When the (11-20) Al2PAs surface (space group R3m) (15.8 Å thick) is calculated with HSEsol, the calculated band gap Eg is 1.7 eV. We ran MEAM (force field) on the (11-20) CoFeMn surface (space group P3m1) (3.6 Å thick) and found that its γ_surf is 2.0 J/m2. We ran DFT (LDA) on Zn2HgS2Se (space group P3m1) and found that its calculated ε(lowest unoccupied) − ε(highest occupied) is 0.000 eV. When a neutral Ag vacancy (V_Ag) (site 2 of 2) in 4H-metallic silver (space group P63/mmc) (simulation box of 36 atoms) is calculated with WC (remark: doubtful), the N(E) within ~0.4 eV of EF is 0.285 states/eV per atom. We ran DFT-PBE on Al5P4As (space group R3m) and found that its calculated lowest direct bandgap is 2.275 eV. We ran PET-OMat-S+D3(BJ) (machine-learned potential) on the (100) Ga3AsSb2 surface (space group I-4m2) (6.3 Å thick) and found that its γ_surf is 0.7 J/m2. When the (11-20) Sn2CuLi surface (space group P-3m1) (4.2 Å thick) is calculated with DFT-PBE, the WF is 4.3 eV. When RbKCs2S6 (space group Cm) is calculated with DFT-PBEsol, the unit-cell parameter a is 10.24 Å, the cell parameter along the b axis is 7.630 Å, the lattice constant c is 7.750 Å, the density is 3.197 g/cc, the average distance from each atom to its closest neighbor is 2.569 Å and the lattice parameter β (conventional cell) is 90.33 degrees. In experiments on CdTe (F-43m), the volume is 34.01 Å³/atom (diffraction). When cadmium(II) telluride (CdTe) is calculated with DFT-PBEsol, the mean atomic volume is 34 A^3/atom. When a 2D sheet of CdTeMoO6 (space group P-421m) (1L) is calculated with r2SCAN+D3(BJ), the average distance from each atom to its closest neighbor is 1.863 Å, the thickness between the outermost atoms is 7.805 Å and the unit-cell parameter a is 5.259 Å. We ran DFT-PBEsol on a (001) film of IrCo (about 9 Å thick ({311} on the underlying cubic axes)) (remark: doubtful) and found that its N(E) within ~0.2 eV of EF is 1.712 states/eV per atom. When YB2C2 (space group P4/mbm) is calculated with DFT-PBE, the E_form is -0.5 eV atom⁻¹.